Within r2SCAN+rVV10, CsVS₂ (C2/c) is found to have a ΔHf of -1.35 eV per atom.
Within DFT (r2SCAN), ErB₂C₂ (P4/mbm) is found to have a ΔHf of -0.55 eV per atom.
Sr₅As₃H (P6₃/mcm) was studied in r2SCAN+rVV10, where its ΔHf equals -1.28 eV per atom.
ε-Lu₂S₃ was studied in DFT (r2SCAN), where its ΔHf equals -2.31 eV per atom.
Sb₄Se₃S₃ (Pmc2₁) was studied in r2SCAN+rVV10, where its ΔHf equals -0.30 eV per atom.
Within r2SCAN+rVV10, Hg₂CdSe₂S (Cmc2₁) is found to have a ΔHf of -0.39 eV per atom.
ZnIn₂GeN₄ (I-42m) was studied in DFT (r2SCAN), where its ΔHf equals -0.17 eV per atom.
Within DFT (r2SCAN), InMoO4F (C2/m) is found to have a ΔHf of -2.18 eV per atom.
Within r2SCAN+U, BaLuCuFeO5 (P4mm) is found to have a ΔHf of -2.46 eV per atom.
CuN₃ (I4₁/amd) was studied in r2SCAN+rVV10, where its ΔHf equals 0.56 eV per atom. Experiment gives it a formation enthalpy of 281 kJ/mol.
Within DFT (r2SCAN), Cd2Os2O7 (Fd-3m) is found to have a ΔHf of -1.24 eV per atom.
Within r2SCAN+rVV10, BaAg₂GeSeS₃ (P1) is found to have a ΔHf of -0.91 eV per atom.
Within r2SCAN+U, MnAsO₄ (P2₁/c) is found to have a ΔHf of -1.69 eV per atom.
Within DFT (r2SCAN), Rb₄Mg₃H₁₀ (Cmce) is found to have a ΔHf of -0.33 eV per atom.
Nb2BN (Cmcm) was studied in DFT (r2SCAN), where its ΔHf equals -1.06 eV per atom.
Zr5Al2C3 (R-3m) was studied in DFT (r2SCAN), where its ΔHf equals -0.81 eV per atom.